First-principles data

triclinic C8H24Cl2AuN4O8 [P-1] was studied in r2SCAN+D3(BJ) (remark: doubtful: the cells may be in different spin or electronic states, so their differences needn't come from the stated change), where its computed band gap equals 0.00 eV.

Within PET-MAD-S 1.6 (machine-learned potential), tetragonal Nb4TiC4 [I4/m] is found to have an elastic constant C44 of 119.5 GPa, a Poisson's ratio (Hill average) of 0.232, a longitudinal speed of sound in a polycrystal of 7.543 km/s, a transverse speed of sound in a polycrystal of 4.455 km/s and an elastic Debye temperature of 637.0 K.

wurtzite CdO [P63mc] (started as Cmc21) was studied in SevenNet-l3i5 (machine-learned potential), where its bulk modulus equals 99 GPa. Experiment gives CdO (Fm-3m) a bulk modulus of 140 GPa.

Within PET-OMat-S (machine-learned potential), rhombohedral Pb4STe3 [R-3m] (R3m order with 12% unlike pairs) is found to have an energy relative to the R-3m order of 0.752 meV/atom.

Within DFT (r2SCAN), rhombohedral Be2Hg2MgTe5 [R3m] (at 1 GPa) is found to have a change in volume of -2.121 %.

Within DFT (PBEsol), YCo5 [P6/mmm] (+1.5% uniaxial strain along [11-20]) is found to have a lattice constant a of 4.834 Å, a lattice constant c of 3.884 Å, a density of 8.021 g/cm³, a mean distance to the nearest neighbour of 2.456 Å, a shortest distance from Co to its first shell of neighbours of 2.376 Å and a longest distance from Co to its first shell of neighbours of 2.455 Å. When unstrained YCo5 (P6/mmm) is measured, a = 4.914, c = 3.982 Å (diffraction) and the density is 7.6 g/cm³ (X-ray density).

cubic germanium tetrafluoride [I-43m] (at 2 GPa) was studied in M11, where its computed smallest direct gap equals 13.95 eV.

Within MACE-MPA-0 (machine-learned potential), rhombohedral CuNi5Sb2 [R-3m] (R-3m order with 50% unlike pairs) is found to have a volume of 13.8 Å³ per atom.

monoclinic C2H9N4O4P [Cc] (at 2 GPa) was studied in HSE06+D3, where its lattice constant a equals 6.521 Å, its lattice constant b equals 6.461 Å, its lattice constant c equals 15.72 Å, its density equals 1.862 g/cm³, its mean distance to the nearest neighbour equals 1.138 Å and its shortest distance from N to its first shell of neighbours equals 1.011 Å. In experiments on C2H9N4O4P (Cc), a = 6.699, b = 6.842, c = 16.354 Å (single crystal, 293 K, single-crystal X-ray diffraction, on the paper's own axes).

monoclinic Sn4Se5S3 [Pm] was studied in HSE06+D3(BJ), where its formation energy equals -0.50 eV per atom.

Within hybrid DFT (HSE06), tetragonal lanthanum copper oxysulfide [P4/nmm] (on the lattice of LaCuOSe) is found to have a computed band gap of 2.73 eV. In experiments on unstrained LaCuOS (tetragonal, P4/nmm), the band gap is 3.14 eV (direct).

triclinic Ga2AuAgSe8 [P-1] was studied in hybrid DFT (HSE06), where its density of states within about 0.4 eV of the Fermi level equals 0.288 states/eV per atom.

Within WC, AuSnBi [C2] is found to have a computed band gap of 0.00 eV.

monoclinic Co5InS8 [C2/m] was studied in DFT (r2SCAN) (remark: doubtful: it includes the strain energy of another functional's geometry), where its formation energy equals -0.45 eV per atom.

Within DFT (PBEsol), SrBi2TiO6 [R3] (at 3 GPa) (remark: doubtful) is found to have an electron effective mass of 1.49 electron masses.

hexagonal AlGaRh2Zr2 [P-6m2] was studied in MACE-MPA-0 (machine-learned potential), where its lowest optical phonon at the zone centre (negative if imaginary) equals 55.04 cm⁻¹.

Within DFT (r2SCAN), tetragonal Cs3SeO4F [I4/mcm] is found to have a volume of 22.5 Å³ per atom.

Within DFT (r2SCAN), monoclinic InAlCu4S6 [Cm] (+2% uniaxial strain along [001]) is found to have a computed band gap of 0.00 eV.

Within SOGGA11, orthorhombic BiPt3Sb2 [Cmcm] is found to have a density of states within about 0.4 eV of the Fermi level of 0.451 states/eV per atom.

Within DFT (PBEsol), tetragonal magnesium scandium selenide [P-42m] is found to have a volume of 28.3 Å³ per atom.

Within GAM, cubic copper thiophosphate [P-43m] is found to have a Poisson's ratio (Hill average) of 0.299, a longitudinal speed of sound in a polycrystal of 4.848 km/s, a transverse speed of sound in a polycrystal of 2.595 km/s and an elastic Debye temperature of 326.9 K.

Within DFT (r2SCAN), orthorhombic WRb2ClI2Br3 [Fmm2] (+1% uniaxial strain along [100]) is found to have a volume of 35.1 Å³ per atom.

Within DFT (PBEsol), WO3 [R-3c] is found to have a volume of 13.5 Å³ per atom. In experiments on WO3 (P21/c), the volume is 13.24 Å³/atom (diffraction).

PbS [Pm-3m] was studied in PBEsol+D3, where its density of states within about 0.2 eV of the Fermi level equals 0.365 states/eV per atom and its mean Fermi velocity equals 5.452 10⁵ m/s.

Within r2SCAN+D3(BJ), trigonal Nb2VTiS8 [P-3m1] is found to have a formation energy of -1.30 eV per atom.

Within BEEF-vdW, trigonal Pb4Sn5Si3 [P3m1] (+3% biaxial strain in the (11-20) plane) is found to have a computed band gap of 0.00 eV.

Within DFT (LDA), orthorhombic Mn2BaN3 [Cmcm] is found to have a density of states within about 0.4 eV of the Fermi level of 0.594 states/eV per atom.

Within DFT (PBEsol), CuPO3 [P42/mnm] is found to have a formation energy of -1.50 eV per atom.

Within DFT (r2SCAN), tetragonal Ir4Fe3 [I4/mmm] is found to have a magnetic moment of 1.23 μB per atom.

tetragonal AlCo2Ta2As [I-42d] was studied in hybrid DFT (HSE06), where its computed band gap equals 1.29 eV.

Within DFT (PBEsol), rhombohedral Sc6TeO12 [R-3] is found to have a median energy of the optical transitions of 7.934 eV.

BaPdPb3 [I4mm] was studied in DFT (r2SCAN) (remark: doubtful), where its density of states within about 0.2 eV of the Fermi level equals 0.360 states/eV per atom.